Simulation summary

When substitutional copper on the lithium site (Cu_{Li}) in ferroelectric LiNbO3 (7.14% Cu) is calculated with HSE06, the calculated largest E_g near the Fermi energy is 3.027 eV and the calculated energy gap between occupied and unoccupied states is 3.027 eV. When undoped LiNbO3 (R3c) is measured, the optical gap is 3.79 eV.
We ran HSE06 on substitutional zinc on the lithium site (Zn_{Li}) in zincblende LiCl (1 in 27) and found that its calculated largest E_g near the Fermi energy is 4.401 eV, its calculated energy gap between occupied and unoccupied states is 1.352 eV, its net magnetic moment of the simulation cell (spin only) is 1 Bohr magnetons and its maximum site-projected spin moment is 0.373 Bohr magnetons. Experiment gives undoped LiCl (Fm-3m) a band gap of 9.5 eV (approximate, exciton absorption not clearly separated, optical absorption).
We ran HSE06 on substitutional nickel on the cobalt site (Ni_{Co}) in Ba2CoSi2O7 [P-421m] (1 in 4) (remark: doubtful: the run may have ended in a false, metastable or unconverged electronic or spin state) and found that its calculated largest E_g near the Fermi energy is 3.110 eV, its calculated energy gap between occupied and unoccupied states is 3.110 eV and its net magnetic moment of the simulation cell (spin only) is 9 Bohr magnetons.
We ran HSE06 on substitutional lithium on the silicon site (Li_{Si}) in thortveitite (Sc2Si2O7) [C2/m] (1 in 6) and found that its calculated largest E_g near the Fermi energy is 3.454 eV, its calculated energy gap between occupied and unoccupied states is 1.785 eV, its net magnetic moment of the simulation cell (spin only) is 3 Bohr magnetons and its maximum site-projected spin moment is 0.675 Bohr magnetons.
We ran r2SCAN+D3(BJ) on Sn substituting for As in Zn3AsCl3 [Pm] (1 in 4) and found that its calculated largest E_g near the Fermi energy is 0.532 eV and its calculated energy gap between occupied and unoccupied states is 0.000 eV.
We ran HSE06 on Cd substituting for V in tetragonal LaVO4 [I41/amd] (1 in 6) (remark: doubtful: the cells may be in different spin or electronic states, so their differences needn't come from the stated change) and found that its calculated largest E_g near the Fermi energy is 3.735 eV. When LaVO4 (P21/c) is measured, the optical gap is 3.4 eV (roughly, from a Tauc plot that assumes an indirect gap, at room temperature, by diffuse reflectance, on a polycrystal).
We ran CAM-B3LYP on CdHg2Te3 [Pmm2] and found that its calculated largest E_g near the Fermi energy is 2.655 eV and its calculated energy gap between occupied and unoccupied states is 2.655 eV.
We ran vdW-DF-C09 on Cs2Tl3Br5 [C2/m] and found that its calculated largest E_g near the Fermi energy is 2.912 eV and its calculated energy gap between occupied and unoccupied states is 2.912 eV.
When substitutional selenium on the bromine site (Se_{Br}) (site 2 of 2) in Cs5HBr4 [Fmmm] (1 in 12) is calculated with vdW-DF (remark: doubtful: the moment doesn't fit the electron count, so bands are partly filled on this k-mesh), the calculated largest E_g near the Fermi energy is 2.883 eV and the calculated energy gap between occupied and unoccupied states is 0.000 eV.
We ran CAM-B3LYP on neutral antisite tin on the silicon sublattice (Sn_{Si}) (next to 3 Si and 1 Sn) in ordered Sn0.0625Ge0.0625Si0.875 [F-43m] (32-atom cell) and found that its calculated largest E_g near the Fermi energy is 3.272 eV and its calculated energy gap between occupied and unoccupied states is 3.272 eV.
We ran HSE06 on substitutional titanium on the scandium site (Ti_{Sc}) in ordered Sc0.25In0.5Al0.25N [Amm2] (1 in 4) and found that its calculated largest E_g near the Fermi energy is 2.224 eV and its calculated energy gap between occupied and unoccupied states is 0.000 eV.
We ran HSE06 on substitutional fluorine on the oxygen site (F_{O}) (next to 3 Cr and 2 Mg) in CaTi2O4-type MgCr2O4 (1 in 24) (remark: not the ground state; doubtful: the moment doesn't fit the electron count, so bands are partly filled on this k-mesh) and found that its calculated largest E_g near the Fermi energy is 2.859 eV, its calculated energy gap between occupied and unoccupied states is 0.000 eV, its net magnetic moment of the simulation cell (spin only) is 35.98 Bohr magnetons and its maximum site-projected spin moment is 2.954 Bohr magnetons. Measurements on MgCr2O4 (Fd-3m) find a band gap of 3.47 eV (nanostructure, UV-vis absorbance).